Calculated properties

Compound, Symmetry, System, Method, Remark, Result, observed
CoMnO₅Sr₂, P4/mmm, "+2.4% strain along [001], no Poisson relaxation", revPBE, -, magnetic moment 0.68 μB/atom, -
BiCo₂Ti, Fm3̄m, -, GGA-PBEsol, -, magnetic moment 0.43 μB/atom, -
AlO₅ScZr, Amm2, under an applied pressure of 6 GPa, DFT-LDA, -, calculated direct band gap 4.219 eV, -
CoLaPS, P4/nmm, -, MACE-MPA-0 (machine-learned potential), -, lowest zone-centre optic mode frequency (negative when imaginary) 84.62 cm-1, -
anti-CdCl2-type cesium oxide, -, (0001) in-plane biaxial strain of +1.2%, r²SCAN, -, static relative permittivity 11.3, -
BiGe₂S₅Sb, R3m, -, optB88-vdW, doubtful: the gap is so narrow that the bands may be crossed or inverted, calculated direct band gap 0.251 eV, -
AsIn₆P₅, C222, -, PBE+D3(BJ), -, calculated direct band gap 0.476 eV, -
CuAu-I ordered As₂GaIn, -, (001) in-plane biaxial strain of +0.75%, GGA-PBE, -, cell length a 4.251 Å; c-axis lattice parameter 5.942 Å; ρ 5.171 g/cm^3; ⟨dNN⟩ 2.564 Å; minimum first-shell coordination distance d_min of In 2.656 Å; longest In–neighbour distance in the first coordination sphere 2.656 Å, -
CaO₆SrZr₂, Imm2, under an applied pressure of 10 GPa, SevenNet-0+D3(BJ) (machine-learned potential), -, cell volume per atom 12.9 A^3/atom, -
B₂NP, P6̄m2, -, r²SCAN+D4, -, ΔEf 0.12 eV/atom, -
PbSiGe2, Pm, P1 order with 67% unlike pairs, PET-OMat-S (machine-learned potential), -, ΔEf 0.22 eV/atom, -
NiO₃Rb₃, P2₁/c, -, PBE+U, -, maximum spin magnetic moment on a single atom 1.990 μB, -
IPTa, P6̄m2, -, GGA-PBE, -, density of states N(E) averaged over approximately EF ± 0.4 eV 0.565 states/eV per atom, -
Ag₂KPS₄, I4̄2m, (100) in-plane biaxial strain of +3%, B3LYP, -, calculated E_gap 2.70 eV, "unstrained Ag2KPS4 (I-42m): optical gap 2.92 eV (at an unstated temperature, from a Tauc plot)"
In6PAs5, Cm, -, GFN1-xTB (tight binding), -, θD from elastic constants 179.9 K, -
SiSn, Pm3̄m, -, GFN1-xTB (tight binding), -, energy relative to the P3̄m1 phase -68.42 meV per atom, -